In experiments on unstrained CaGaGeH (P3m1), a = 4.151, c = 4.8 Å (diffraction). We ran DFT (PBE) on CaGaGeH [P3m1] (+1% biaxial strain in the (0001) plane) and found that its cell length a is 4.197 Å, its lattice constant c is 4.764 Å, its density ρ is 4.192 g/cm^3, its shortest Ca–X distance (X in the first shell) is 2.445 Å, its distance from calcium to the furthest atom in its first coordination sphere is 2.445 Å and its lattice strain Δd/d_0 of the (0001) planes is -0.594 %.
When W3MoO12 [I4mm] (+2.4% biaxial strain in the (001) plane) is calculated with DFT (PBEsol), the cell length a is 7.705 Å, the lattice constant c is 7.740 Å, the density ρ is 6.067 g/cm^3, the average nearest-neighbor distance ⟨d_NN⟩ is 1.854 Å, the shortest Mo–X distance (X in the first shell) is 1.750 Å and the distance from molybdenum to the furthest atom in its first coordination sphere is 1.931 Å.
We ran DFT (PBEsol) on CsPbBrCl2 [P4/mmm] (+1.5% uniaxial strain along [001]) and found that its cell length a is 5.609 Å, its lattice constant c is 5.991 Å, its density ρ is 4.326 g/cm^3, its average nearest-neighbor distance ⟨d_NN⟩ is 3.075 Å, its shortest Cs–X distance (X in the first shell) is 3.966 Å and its distance from cesium to the furthest atom in its first coordination sphere is 4.103 Å.
When Cd2Sc2InGaO8 [C2/m] (-2% biaxial strain in the (010) plane) is calculated with DFT (PBE), the cell length a is 10.77 Å, the lattice parameter b is 6.540 Å, the lattice constant c is 6.271 Å, the density ρ is 5.706 g/cm^3, the average nearest-neighbor distance ⟨d_NN⟩ is 2.093 Å and the shortest O–X distance (X in the first shell) is 2.037 Å.
When cadmium mercury sulfide (CdHgS2) [P-4m2] (-1% uniaxial strain along [110]) is calculated with DFT (PBEsol), the cell length a is 4.138 Å, the lattice constant c is 5.868 Å, the density ρ is 6.232 g/cm^3, the average nearest-neighbor distance ⟨d_NN⟩ is 2.531 Å, the shortest Cd–X distance (X in the first shell) is 2.526 Å and the distance from cadmium to the furthest atom in its first coordination sphere is 2.526 Å.
Measurements on ZrTiO4 (orthorhombic, Pbcn) find a density of 5.15 g/cm³ (theoretical density from unit cell). We ran r2SCAN meta-GGA on ZrTiO4 (zirconium titanate) [P-4m2] and found that its cell length a is 3.495 Å, its lattice constant c is 5.198 Å, its density ρ is 5.310 g/cm^3, its average nearest-neighbor distance ⟨d_NN⟩ is 1.987 Å, its shortest Zr–X distance (X in the first shell) is 2.016 Å and its distance from zirconium to the furthest atom in its first coordination sphere is 2.016 Å.
We ran DFT (PBEsol) on Cd4S2SeTe [R3m] (-2% biaxial strain in the (0001) plane) and found that its cell length a is 4.195 Å, its lattice constant c is 42.88 Å, its density ρ is 5.490 g/cm^3, its average nearest-neighbor distance ⟨d_NN⟩ is 2.561 Å, its shortest Cd–X distance (X in the first shell) is 2.499 Å and its distance from cadmium to the furthest atom in its first coordination sphere is 2.799 Å.
When Ta2Nb4Mn6Ni intermetallic [R-3m] is calculated with DFT (PBE), the cell length a is 4.832 Å and the lattice constant c is 27.38 Å.
We ran DFT (PBEsol) on zirconium ruthenium nitride (ZrRuN2) [R-3m] and found that its cell length a is 3.286 Å, its lattice constant c is 13.26 Å, its density ρ is 8.849 g/cm^3, its average nearest-neighbor distance ⟨d_NN⟩ is 2.173 Å, its shortest Ru–X distance (X in the first shell) is 2.148 Å and its distance from ruthenium to the furthest atom in its first coordination sphere is 2.148 Å.
When IrCuAs2I2 [P2_1/c] (at 2 GPa) is calculated with PBE+D3(BJ), the cell length a is 6.309 Å, the lattice parameter b is 6.276 Å, the lattice constant c is 6.322 Å, the density ρ is 8.749 g/cm^3, the average nearest-neighbor distance ⟨d_NN⟩ is 2.541 Å and the shortest Ir–X distance (X in the first shell) is 2.559 Å.
We ran DFT (PBEsol) on GeSiO4 [P-3m1] and found that its cell length a is 5.412 Å, its lattice constant c is 8.943 Å, its density ρ is 2.412 g/cm^3 and its average nearest-neighbor distance ⟨d_NN⟩ is 1.652 Å.
We ran DFT (PBEsol) on barium arsenide (Ba4As3) [I-43d] and found that its cell length a is 9.831 Å, its density ρ is 5.412 g/cm^3, its average nearest-neighbor distance ⟨d_NN⟩ is 3.276 Å, its shortest Ba–X distance (X in the first shell) is 3.276 Å and its distance from barium to the furthest atom in its first coordination sphere is 3.786 Å.